DFT-PBE run on orthorhombic Ta1 W1 (Imma, #74) finished: volume per atom = 17.1 Å3/atom
DFT-PBE run on alpha-CsCl (Pm-3m), +1% biaxial strain in the (001) plane finished: volume per atom = 37.8 Å3/atom [measured: unstrained CsCl (Pm-3m): volume = 35.04 Å³/atom (diffraction)]
DFT-r2SCAN run on hexagonal N2 Nb1 Ti1 (P-6m2, #187), under 4 GPa finished: volume per atom = 10.0 Å3/atom
DFT-r2SCAN run on corundum-type Mg4Ta2O9, under biaxial strain of -2.4% in the (11-20) plane finished: volume per atom = 10.4 Å3/atom [measured: unstrained Mg4Ta2O9 (P-3c1): volume = 10.82 Å³/atom (diffraction)]
PET-OMAD-S (machine-learned potential) run on rhombohedral Al2 N5 Sc2 Y1 (R3m, #160), R3m-ordered, unlike-pair fraction 10% finished: volume per atom = 10.6 Å3/atom
DFT-PBEsol run on cubic Ba6 F1 In2 N1 (Fm-3m, #225), -3.6% uniaxial deformation along [001] finished: volume per atom = 32.9 Å3/atom
DFT-PBEsol run on GeSnSTe (P4/mmm) finished: volume per atom = 25.1 Å3/atom
DFT (LDA) run on Mo2Al (Fm-3m) finished: volume per atom = 16.9 Å3/atom